VASP (PBE) run on 1.15 µm of Al2Ga2As3P, doped to 1e15 cm⁻³ finished: reverse bias at breakdown = 44.0 V, log10 of the tunneling current at the breakdown voltage = -15.4 A/cm², Eth for electron-initiated impact ionization = 2.55 eV, field at which the hole impact ionization coefficient reaches 10⁴ cm⁻¹ = 0.417 MV/cm
HSE (25% exact exchange in Si, 33% in Ge) defect energies in mass action run on SiGe alloy (Ge content: 5%, B concentration: 10^20.35/cm³, growth: 900 °C in 10^−1 bar hydrogen, post-growth anneal: 300 °C) (remark: an upper limit) finished: log10 of the compensating charge concentration in cm⁻³ = 12
Our DFT code (r2SCAN) run on magnesium-doped GaN with a dopant concentration of 10^17.8 cm⁻³, annealed at 1100 °C after growth at 1300 °C, an anion share of 1 and a hydrogen partial pressure of 10^0 bar (remark: hydrogen from H2 or its compound with the anion, whichever gives it the lower chemical potential) finished: Fermi energy at 300 K = 0.180 eV, acceptor energy level = 0.218 eV
band alignment in G0W0 (on r2SCAN's bands) run on αII-oxovanadium(V) phosphate(001) finished: E_vac − E_VBM at the G0W0 level = 9.96 eV, one-shot GW electron affinity at the most stable facet = 5.96 eV
Our DFT code (PBE) run on Os3Ir on Os(0001) at 150 °C and 100 Pa finished: lowest energy of exchange with the subsurface layer = 0.66 eV, O + H barrier height = 1.55 eV, forward activation energy of the OH + H step = 0.69 eV, log10(time to clean [s]) = 4.65
DFT (r2SCAN) run on ScRhGe [Pnma] finished: theoretical Eg = 0.00 eV
DFT (r2SCAN) run on Cs2Li3InS4 [P4222] finished: crystallographic density Dx = 3.50 g/cm^3, formation energy ΔEcp relative to the most competing phases = -38 meV/atom, E_coh per atom = 3.44 eV/atom
hybrid DFT (HSE06) run on Sr3GaAlAs4 [C2] finished: theoretical Eg = 1.61 eV
r2SCAN+rVV10 run on LaAuSb [P6_3/mmc] finished: crystallographic density Dx = 9.51 g/cm^3, formation energy ΔEcp relative to the most competing phases = -3 meV/atom, E_coh per atom = 4.72 eV/atom, N(EF) = 0.04 per eV per atom
DFT (r2SCAN) run on LaCoSi2 [Cmcm] finished: E_f = -0.68 eV/atom
DFT (r2SCAN) run on Er2Co2Tl [Cmmm] (remark: 4f moments left out) finished: largest site-resolved magnetic moment = 1.51 Bohr magnetons, Js = 0.00 T, Fermi-level spin polarization magnitude = 0.0 %, ferromagnetic stabilization energy relative to the lowest competing magnetic order = -33 meV per magnetic atom
DFT (PBE) run on Rb4LiSiO4 [I-4] finished: crystallographic density Dx = 1.91 g/cm^3, formation energy ΔEcp relative to the most competing phases = 62 meV/atom, E_coh per atom = 3.97 eV/atom, N(EF) = 0.14 per eV per atom
r2SCAN+rVV10 run on BaInSiH [R3m] finished: total magnetic moment per atom = 0.00 μB per atom
DFT (r2SCAN) run on ScNi3 [P63/mmc] finished: largest site-resolved magnetic moment = 0.27 Bohr magnetons, Js = 0.13 T, Fermi-level spin polarization magnitude = 74 %
VASP (PBEsol with hybrid band edges) run on (Cd, Se) co-doped GaAs–25% AlAs (10^18.65 cm⁻³ Cd, 10^16.5 cm⁻³ Se) grown at 400 °C and anion share 0.39 finished: log10 of the p-type carrier density in 1/cm³ = 17.99, solute supersaturation Δμ = 0.584 eV
DFT (r2SCAN) run on RbBa3(N3)Te3 [P2/m] finished: E_f = -1.33 eV/atom
r2SCAN+D4 run on ThTeF2 [P2_1/m] finished: crystallographic density Dx = 7.92 g/cm^3, formation energy ΔEcp relative to the most competing phases = 74 meV/atom
DFT (r2SCAN) run on Na2CdSiO4 [Pc] finished: self-trapping energy EST of a hole = 0.66 eV, STH level depth = 1.77 eV
r2SCAN+rVV10 run on La5P4Se(010) [Immm] finished: electron work function = 3.03 eV
optB86b-vdW run on Ga2Al3Ge3Te4 [Pmn21] finished: crystallographic density Dx = 4.67 g/cm^3, N(EF) = 0.26 per eV per atom
HSE06, with the vacuum from r2SCAN+rVV10 run on thorium nitride chloride(001) [P4/nmm] finished: ionization energy I from DFT-HSE06 = 6.39 eV, E_vac − E_CBM (HSE06, most stable face) = 2.85 eV
DFT (r2SCAN) run on Ca2HgBr6 [R-3] finished: electron band mass = 1.10 m_0
r2SCAN+rVV10 run on Tl3AlTeI4 [P1] finished: volume = 38.7 Å³ per atom
r2SCAN+rVV10 run on BaSnI [P-3m1] finished: total magnetic moment per atom = 0.00 μB per atom
DFT (r2SCAN) run on CsYMgSe3 [Cmcm] finished: E_f = -1.84 eV/atom
DFT (PBE) run on LiPt4Ga3 [P4/mmm] finished: crystallographic density Dx = 14.10 g/cm^3, E_coh per atom = 4.59 eV/atom, N(EF) = 0.24 per eV per atom
DFT (r2SCAN) run on LaGeSbO6 [P312] finished: crystallographic density Dx = 5.97 g/cm^3, formation energy ΔEcp relative to the most competing phases = -37 meV/atom, E_coh per atom = 5.41 eV/atom
DFT (r2SCAN) run on CsZrSnF7 [P-1] finished: E_f = -3.39 eV/atom
HSE06, with the vacuum from r2SCAN+rVV10 run on ZnAl2Te4 [I-42m], (001) surface finished: ionization energy I from DFT-HSE06 = 5.39 eV, E_vac − E_CBM (HSE06, most stable face) = 3.32 eV
DFT (PBE) run on BaRu2Ge2 [I4/mmm] finished: total magnetic moment per atom = 0.00 μB per atom
DFT (r2SCAN) run on LaOS [Cmce] finished: volume = 19.6 Å³ per atom; vs experiment: volume = 19.43 Å³/atom (diffraction)
hybrid DFT (HSE06) run on zinc gallium sulfide [P2_1/m] finished: theoretical Eg = 2.50 eV